DFT (r2SCAN) predicts that Ag in Fm-3m (-0.75% biaxial strain in the (001) plane) (remark: doubtful: the k-mesh, or the interpolation on it, may be too coarse) has a resistivity from phonons at 300 K (in the basal plane) of 1.772 μΩ cm, a resistivity from phonons at 300 K (along c) of 1.786 μΩ cm, an electron-phonon coupling constant λ of 0.140 and an electrons' mean free path at 300 K of 49.42 nm. In the lab, unstrained Ag (Fm-3m) shows a resistivity of 1.59 μΩ cm (DC), a resistivity of 1.6 μΩ cm (bulk) and an electron–phonon coupling constant of 0.1 (empirical, from tunnelling, Tc and specific heat). GW (G₀W₀@PBE) gives lonsdaleite Si (+1% uniaxial strain along [11-20]) a computed band gap of 0.82 eV. Measurements on unstrained Si (4-layer polytype, P63/mmc) find a band gap of 1.2 eV (optical transmission). DFT-PBE gives 3C-SiC in F-43m a volume of 10.4 Å³ per atom. Experiment gives it a volume of 10.35 Å³/atom (diffraction). HSE06@PBE gives LiNO3 in R-3c (+2.4% biaxial strain in the (0001) plane, other dimensions held) a computed band gap of 5.25 eV. PET-OMat-S (machine-learned potential) gives InBNAs in R3m a volume of 13.8 Å³ per atom. revPBE gives Cu₆AuPt in Fm-3m a computed band gap of 0.00 eV. PET-OMat-S (machine-learned potential) gives MoCoNiCu in I-4m2 an elastic constant C44 of 103.7 GPa, a Poisson's ratio (Hill average) of 0.348, a longitudinal speed of sound in a polycrystal of 5.685 km/s, a transverse speed of sound in a polycrystal of 2.741 km/s and an elastic Debye temperature of 400.3 K. PET-OMAD-S (machine-learned potential) predicts that AlIn₂Sb₂As in I-4m2 has a shear modulus (Hill average) of 24.26 GPa, a Young's modulus (Hill average) of 62.38 GPa, an elastic constant C11 of 87.09 GPa, an elastic constant C12 of 20.81 GPa, an elastic constant C13 of 37.62 GPa and an elastic constant C33 of 70.50 GPa. DFT-PBEsol predicts that NaTl-type ZnLi has an elastic constant C44 of 52.07 GPa, a Drude plasma energy (mean over directions) of 7.932 eV, a resistivity times mean free path, ρλ (mean over directions) of 8.382 10⁻¹⁶ Ω m², a Poisson's ratio (Hill average) of 0.241, a longitudinal speed of sound in a polycrystal of 4.518 km/s and a transverse speed of sound in a polycrystal of 2.640 km/s. DFT-PBEsol predicts that CsCl-type CuSc has a density of states within about 0.2 eV of the Fermi level of 0.686 states/eV per atom and a mean Fermi velocity of 4.768 10⁵ m/s. LAK gives GePbC₂ in P-4m2 a mean electron effective mass of 0.05 electron masses. DFT (r2SCAN) predicts that AlScN₂ in R3m (+1% uniaxial strain along [1-100]) (remark: doubtful) has a hole mass (harmonic mean over directions) of 2.143 m_e. DFT-PBEsol gives B1 NaCl (+1.5% biaxial strain in the (001) plane) an energy relative to the unstrained cell of 1.164 meV/atom and a mean in-plane stress, positive in tension of 0.866 GPa. MACE-MPA-0 (machine-learned potential) gives TaZrCN in P4/mmm a formation energy of -1.04 eV per atom. HSE06@PBE predicts that PbAs₂O₆ in P-31m (on the lattice of HgAs2O6) has a computed smallest direct gap of 3.419 eV. PET-MAD-S 1.6 (machine-learned potential) gives Cd2HgS3 in I-4m2 a volume of 25.6 Å³ per atom. DFT-PBEsol gives InAl₂N₃ in P-3m1 a computed band gap of 2.48 eV. optB88-vdW gives Ru₂LuSi₂ in I4/mmm a density of states within about 0.2 eV of the Fermi level of 0.500 states/eV per atom. MACE-MPA-0 (machine-learned potential) gives HfWN in P3m1 (remark: without LO-TO splitting) a highest zone-center phonon frequency of 398 cm⁻¹. PET-OMAD-S (machine-learned potential) predicts that Al₂BP₃ in P3m1 has an elastic constant C44 of 45.93 GPa, a Poisson's ratio (Hill average) of 0.274, a Vickers hardness (empirical estimate) of 7.796 GPa, a longitudinal speed of sound in a polycrystal of 8.133 km/s, a transverse speed of sound in a polycrystal of 4.538 km/s and an elastic Debye temperature of 580.4 K. PET-OMat-S (machine-learned potential) predicts that α-Sn has a volume of 36.8 Å³ per atom. When it is measured, the volume is 34.19 Å³/atom (diffraction). DFT-PBEsol predicts that half-Heusler NiScSb has a computed smallest direct gap of 1.295 eV. DFT (r2SCAN) gives Cs2AgSbCl6 double perovskite in Fm-3m (+1.2% biaxial strain in the (111) plane) a lattice constant a of 10.74 Å, a density of 3.803 g/cm³, a mean distance to the nearest neighbour of 2.883 Å, a shortest distance from Ag to its first shell of neighbours of 2.712 Å, a longest distance from Ag to its first shell of neighbours of 2.712 Å and a strain normal to the (111) plane of -1.276 %. As measured, unstrained Cs2AgSbCl6 (Fm-3m) has a = 10.701 Å (powder X-ray diffraction). GW (G₀W₀@PBE) predicts that rock-salt BaS in Fm-3m (-2% biaxial strain in the (001) plane) has a computed smallest direct gap of 3.479 eV. Measurements on unstrained BaS (NaCl type, Fm-3m) find a smallest direct gap of 3.94 eV (single crystal, 2 K, direct gap at X point).